{"formula": "tetragonal Ba2IrO4", "sg": "I4/mmm", "xc": "r2SCAN", "volume [Å³/atom]": 15}
{"formula": "Pd2Ge3", "sg": "P63/mmc", "xc": "PBEsol", "volume [Å³/atom]": 17}
{"formula": "triclinic C10H6Te2", "sg": "P-1", "case": "-1.2% biaxial strain parallel to (001)", "xc": "HSE06+D3", "volume [Å³/atom]": 13, "observed": "unstrained C10H6Te2 (P-1): volume = 13.11 Å³/atom (298 K, diffraction)"}
{"formula": "trigonal MgHgZnS3", "sg": "P3m1", "xc": "LDA", "volume [Å³/atom]": 22}
{"formula": "hexagonal GdRhGa", "sg": "P-62m", "xc": "r2SCAN", "volume [Å³/atom]": 19}
{"formula": "AgCuAuI2Br2", "sg": "Aem2", "xc": "PBEsol", "volume [Å³/atom]": 30}
{"formula": "GaB5P6", "sg": "P3m1", "case": "-3% biaxial strain in the (10-10) plane", "xc": "GFN1-xTB (tight binding)", "volume [Å³/atom]": 13}
{"formula": "Ba2BiTaO6", "sg": "R-3", "case": "at 4 GPa", "xc": "r2SCAN", "volume [Å³/atom]": 15}
{"formula": "CsCNS", "sg": "Pbcm", "xc": "PBEsol", "volume [Å³/atom]": 26, "observed": "CsCNS (Pnma): volume = 26.31 Å³/atom (diffraction)"}
{"formula": "monoclinic ScAuV2O7", "sg": "C2", "xc": "r2SCAN", "volume [Å³/atom]": 14}
{"formula": "tetragonal Hf2RuPdP2", "sg": "P-4m2", "xc": "LDA", "volume [Å³/atom]": 17}
{"formula": "tetragonal RuPtAl2", "sg": "P4/mmm", "xc": "LDA", "volume [Å³/atom]": 13}